DFT results

Compound, Symmetry, Theory, Remark, Volume [Å³/atom], experimental value
cubic copper diselenide, -, LDA, -, 17.9, CuSe2 (Pnnm): volume 19.43 Å³/atom (diffraction)
anti-Ruddlesden-Popper Ca₄P₂O, -, r²SCAN, -, 21.6, -
Ta3SiGe5, C2, MACE-MPA-0 (machine-learned potential), -, 15.9, -
Cu₂AgNi, P3̄m1, MACE-MPA-0 (machine-learned potential), -, 13.4, -
KBiO₃ (potassium bismuthate), R3̄c, GGA-PBEsol, -, 14.7, -
Al₃Ga₃As₂P₄, Cm, GFN1-xTB (tight binding), -, 22.1, -
LiC12, P6/mmm, LDA, -, 8.3, -
LiNaCs₂H₄O₄, Cm, GGA-PBE, -, 17.6, -
hcp nickel, -, PET-OMat-S (machine-learned potential), -, 10.8, Ni (Fm-3m): volume 10.94 Å³/atom (diffraction)
ordered Ta₀.₅Nb₀.₅N, P6̄m2, PET-OMAD-S (machine-learned potential), -, 10.7, -
AlCu, P4/mmm, EAM (force field), doubtful: it relaxed to a cell whose proportions differ from the given one's by over 8%, 12.6, AlCu (C2/m): volume 14.03 Å³/atom (diffraction)
PbFCl-type bismuth oxide bromide, -, PBE+D3(BJ), -, 20.9, volume 20.64 Å³/atom (diffraction)